{"formula": "RuNiSmGe2", "sg": "I-4m2", "case": "P = 4.5 GPa", "xc": "DFT-PBEsol", "total magnetic moment per atom [μ_B/atom]": 1.2}
{"formula": "CuInO", "sg": "P21/m", "case": "P = 4.5 GPa", "xc": "DFT (r2SCAN)", "volume [Å³/atom]": 16}
{"formula": "MgCd7S7Se", "sg": "R3m", "xc": "SevenNet-l3i5 (machine-learned potential)", "elastic constant C44 [GPa]": 13.67, "VRH Poisson's ratio": 0.363, "longitudinal acoustic velocity (polycrystalline average) [km s⁻¹]": 4.061, "transverse sound velocity vt of the polycrystalline aggregate [km s⁻¹]": 1.884, "Debye temperature (elastic) [K]": 212.4}
{"formula": "RuTaP", "sg": "Pnma", "xc": "DFT-PBEsol", "formation energy from the elements [eV atom⁻¹]": -0.9}
{"formula": "Ti2AsPSe8", "sg": "C2/m", "case": "(001) plane strained biaxially by -3.6%", "xc": "r²SCAN+D3(BJ)", "unit-cell edge length a [Å]": 11.62, "b lattice parameter [Å]": 6.699, "cell parameter along the c axis [Å]": 8.591, "D_calc [g/cm³]": 5.478, "average distance from each atom to its closest neighbor [Å]": 2.497, "shortest Se–neighbor distance in the first coordination shell [Å]": 2.459}
{"formula": "C10H15N3O8", "sg": "P1", "experimental value": "volume = 8.78 Å³/atom (291 K, diffraction)", "xc": "PET-OMat-S+D3(BJ) (machine-learned potential)", "volume [Å³/atom]": 9}
{"formula": "Ir2RbCs3Cl2Br10", "sg": "Pmm2", "case": "P = 4 GPa", "xc": "DFT (r2SCAN)", "volume [Å³/atom]": 28}
{"formula": "RuCo2Ni2Si10", "sg": "R3m", "case": "at 3 GPa", "xc": "hybrid DFT (HSE06)", "density of states within about 0.4 eV of the Fermi energy [states/eV per atom]": 0.200}
{"formula": "Ni3Pd", "sg": "I4/mmm", "xc": "DFT-PBEsol", "density of states within about 0.2 eV of the Fermi energy [states/eV per atom]": 1.621, "near-EF spin polarization [%]": -79.95, "Hill shear modulus [GPa]": 94.64, "Young's modulus E in the Hill approximation [GPa]": 248.1, "elastic constant C11 [GPa]": 296.9, "elastic constant C12 [GPa]": 182.6}
{"formula": "Zr2C", "sg": "P-3m1", "xc": "DFT (r2SCAN)", "volume [Å³/atom]": 17}
{"formula": "NaBaLaBr6", "sg": "P3", "xc": "hybrid DFT (HSE06)", "D_calc [g/cm³]": 4.649, "average distance from each atom to its closest neighbor [Å]": 3.119, "unit-cell edge length a [Å]": 8.181, "cell parameter along the c axis [Å]": 4.799, "mean bond length between the Ba site and its 9 nearest neighbours [Å]": 3.332}
{"formula": "Na2YBiO4", "sg": "P2/m", "xc": "hybrid DFT (HSE06)", "effective mass of electrons [mₑ]": 0.47}
{"formula": "Ga3In2As3Sb2", "sg": "R3m", "case": "-0.75% uniaxial deformation along [0001]", "xc": "optPBE-vdW", "strain energy [meV/atom]": 0.457, "uniaxial stress σ (positive in tension) [GPa]": -0.636}
{"formula": "Bi2S3", "sg": "Pccn", "case": "+2.4% biaxial strain in the (001) plane, other dimensions held", "experimental value": "unstrained Bi2S3 (Pnma): band gap = 1.3 eV (298 K)", "xc": "hybrid DFT (HSE06)", "computed band-gap energy [eV]": 2.5}
{"formula": "SrMnAs2", "sg": "I4/mmm", "case": "at 1.5 GPa", "xc": "WC", "maximum local spin moment [μB]": 3.401}
{"formula": "Al2Cr5CN2", "sg": "R-3m", "xc": "DFT-PBEsol", "remark": "not the ground state", "formation energy from the elements [eV atom⁻¹]": -0.4}
{"formula": "WAlO4", "sg": "Pmmm", "xc": "DFT (LDA)", "density of states within about 0.4 eV of the Fermi energy [states/eV per atom]": 0.209}
{"formula": "CdTe", "sg": "P42/mnm", "experimental value": "CdTe (F-43m): band gap = 1.45 eV (bulk)", "xc": "hybrid DFT (HSE06)", "computed band-gap energy [eV]": 1.6}
{"formula": "CoFe5MnGe", "sg": "Pm", "xc": "DFT-PBEsol", "volume [Å³/atom]": 11}
{"formula": "cyclohexasulfur (S)", "experimental value": "S (amorphous): refractive index = 1.998 (at 589 nm, 298 K)", "xc": "GW (G0W0@PBEsol)", "threshold energy for strong absorption (10 per micrometer) [eV]": 4.667, "reflectance at 589 nm [%]": 15.84, "n(589 nm)": 2.322, "imaginary part of the refractive index at 589 nm": 0.000, "n(193 nm)": 2.307, "imaginary part of the refractive index at 193 nm": 1.458}
{"formula": "ScFeBC", "sg": "P4/nmm", "xc": "LDA+SOC", "total magnetic moment per atom [μ_B/atom]": 0.4}
{"formula": "Au2SrBaS2Br2", "sg": "P4mm", "xc": "PET-MAD-S 1.6 (machine-learned potential)", "remark": "without LO-TO splitting", "highest Γ-point phonon frequency [cm⁻¹]": 201}
{"formula": "TiSSe", "sg": "C2", "case": "C2 atomic arrangement", "xc": "LAK", "remark": "doubtful: it includes the strain energy of another functional's geometry", "relative energy E_rel (reference: I212121 ordering) [meV/atom]": 1.052}
{"formula": "LiLa2FeO6", "sg": "R-3", "case": "-3% biaxial strain in the (11-20) plane", "xc": "r²SCAN+rVV10", "remark": "not the ground state", "total magnetic moment per atom [μ_B/atom]": 0.3}
{"formula": "AgIn2F7", "sg": "R-3m", "case": "-1.5% uniaxial strain along [0001]", "xc": "DFT-PBEsol", "computed Eg (direct) [eV]": 0.460}
{"formula": "BaSrNb4O12", "sg": "P2/m", "experimental value": "Ba0.5Sr0.5Nb2O6 (alloy, P4bm): optical gap = 3.4 eV (indirect, with tail to 2.6 eV, photoelectrolysis quantum efficiency)", "xc": "N12-SX", "computed band-gap energy [eV]": 4.3}
{"formula": "C11H17NO3", "sg": "P1", "case": "+1.5% uniaxial deformation along [001]", "xc": "HSE06+D3(BJ)", "computed Eg (direct) [eV]": 5.679}
{"formula": "SnNi3", "sg": "I4/mmm", "xc": "DFT (r2SCAN)", "Debye temperature (elastic) [K]": 382.4}
{"formula": "Co4FeTi", "sg": "F-43m", "xc": "PET-OMat-S (machine-learned potential)", "formation energy from the elements [eV atom⁻¹]": -0.1}
{"formula": "Sn2TaS2Se4", "sg": "C2/m", "xc": "r²SCAN+D3(BJ)", "density of states within about 0.2 eV of the Fermi energy [states/eV per atom]": 0.184}
{"formula": "PdSiS2Te", "sg": "C2/m", "case": "with the lattice vectors of PdGeS2Te", "xc": "r²SCAN+rVV10", "average distance from each atom to its closest neighbor [Å]": 2.269, "mean bond length between the Si site and its 3 nearest neighbours [Å]": 2.170}
{"formula": "In2ScYN4", "sg": "R3m", "xc": "MACE-MPA-0 (machine-learned potential)", "compression modulus [GPa]": 157}